First-principles data

compound, space group, system, expt., functional, remark, result
berndtite (SnS₂), "P3̄m1, no. 164", +2.25% shear strain between [1-100] and [0001], "unstrained SnS2 (P-3m1): highest zone-centre phonon = 339 cm⁻¹ (single crystal, room-temperature far-infrared reflectivity)", PET-MAD-S 1.6+D3(BJ) (machine-learned potential), without LO-TO splitting, top zone-centre optical mode 353 cm^-1
CsLiCdSe2, I-4m2, -, -, r²SCAN, -, theoretical density 4.726 g/cm^3; average distance from each atom to its closest neighbor 2.900 Å; lattice parameter a 4.407 Å; c-axis length 14.84 Å; mean Se-site bond distance (CN = 4) 2.672 Å
SrZrPd₂, "P4/mmm, no. 123", "-1.5% biaxial strain in the (001) plane, other dimensions held", -, r²SCAN, -, calculated electronic band gap 0.0 eV
Ru₄GeSi₃, "R3, no. 146", at 2 GPa, -, r²SCAN, -, ΔV/V -0.917 %
Co₂NiSn₄, "R3̄m, no. 166", -, -, r²SCAN, -, theoretical density 8.613 g/cm^3; average distance from each atom to its closest neighbor 2.561 Å; lattice parameter a 4.043 Å; c-axis length 26.61 Å; mean Ni-site bond distance (CN = 8) 2.612 Å
Ba₂CuZnGe₂, "P6̄m2, no. 187", -, -, LDA+SOC, -, density of states within about 0.2 eV of the Fermi energy 0.515 states/eV per atom
WRuIr₂, "Amm2, no. 38", -, -, r²SCAN, -, lattice parameter a 4.375 Å; cell parameter along the b axis 5.500 Å; c-axis length 9.493 Å; theoretical density 19.46 g/cm^3; average distance from each atom to its closest neighbor 2.696 Å
Fr2CuAgTiSe4, C222, -, -, r²SCAN, -, electron effective mass m* 1.02 m_e
KRbPdO₂, "C2/m, no. 12", -, -, r²SCAN, -, mean separation ⟨d⟩ between rubidium and its 17 closest neighbors 3.238 Å; mean separation ⟨d⟩ between potassium and its 17 closest neighbors 3.245 Å
SrMgCu₂Hg₂, "P3̄m1, no. 164", -, -, PET-OMAD-S (machine-learned potential), without LO-TO splitting, top zone-centre optical mode 200 cm^-1
Ir₂ZnGa, "P4/mmm, no. 123", -, -, HSE06, -, C33 360.8 GPa; C44 122.4 GPa; νH 0.296; longitudinal sound velocity vl (polycrystalline) 4.963 km/s; transverse sound velocity vt of the polycrystalline aggregate 2.671 km/s; θD from elastic constants 371.7 K
Ta2Ti, I4/mmm, -, -, GGA-PBEsol, -, bulk modulus K 167 GPa
NiSi₂, "Fm3̄m, no. 225", +3.6% biaxial strain in the (111) plane, -, HSE12s, -, calculated electronic band gap 0.0 eV
GeSn₂S₅Se, "P3m1, no. 156", -, -, HSE06+D3(BJ), -, formation energy per atom -0.5 eV per atom
AlGe, "Cm, no. 8", -, -, PET-MAD-S 1.6 (machine-learned potential), -, formation energy per atom 0.1 eV per atom
Mg₂CdZnSe₃S, "Cm, no. 8", -, -, DD-r2SCANH, -, calculated electronic band gap 3.5 eV